Calculated properties

When monoclinic H<sub>6</sub>HgMn (C2/m) is calculated with DFT-LDA, the calculated electronic band gap is 0.00 eV.

When Cs2InF5 (P4/mmm) (+1.5% biaxial strain in the (001) plane, other dimensions held) is calculated with HSE06 hybrid DFT, the calculated electronic band gap is 6.99 eV.

We ran HSE06+D3(BJ) on monoclinic MoS<sub>4</sub>W (Cm) and found that its calculated electronic band gap is 1.46 eV. As measured, MoS4W (alloy, P63/mmc) has a band gap of 1.4 eV (photoluminescence at ambient conditions).

We ran SG4 on Ti3PtB4 (Pmmm) and found that its calculated electronic band gap is 0.00 eV.

When Te₂O₂SeS (Pm) (-1% biaxial strain in the (001) plane) is calculated with CAM-B3LYP, the calculated electronic band gap is 5.08 eV.

We ran HSE06 hybrid DFT on tetragonal CsK<sub>2</sub>MnSe<sub>4</sub> (I-42m) (spins 120° spiral) and found that its calculated electronic band gap is 1.43 eV.

When orthorhombic gallium niobate (Pnc2) is calculated with mBEEF, the calculated electronic band gap is 3.70 eV.

We ran GW (G0W0@r2SCAN) on triclinic AlAsSSe<sub>3</sub> (P1) (+1.6% uniaxial strain along [010]) and found that its calculated electronic band gap is 2.50 eV.

When tetragonal FeNi<sub>9</sub>Ti<sub>2</sub> (P4/mmm) is calculated with r2SCAN+rVV10, the calculated electronic band gap is 0.00 eV.

When trigonal O<sub>6</sub>S<sub>2</sub>SeYb<sub>6</sub> (P-31m) is calculated with r2SCAN50 (remark: 4f levels left out), the calculated electronic band gap is 6.24 eV.

We ran r2SCAN meta-GGA on cubic CuSn<sub>3</sub> (Pm-3m) and found that its calculated electronic band gap is 0.00 eV.

When trigonal C<sub>4</sub>Nb<sub>3</sub>Ti<sub>3</sub> (P3m1) is calculated with mBEEF, the calculated electronic band gap is 0.00 eV.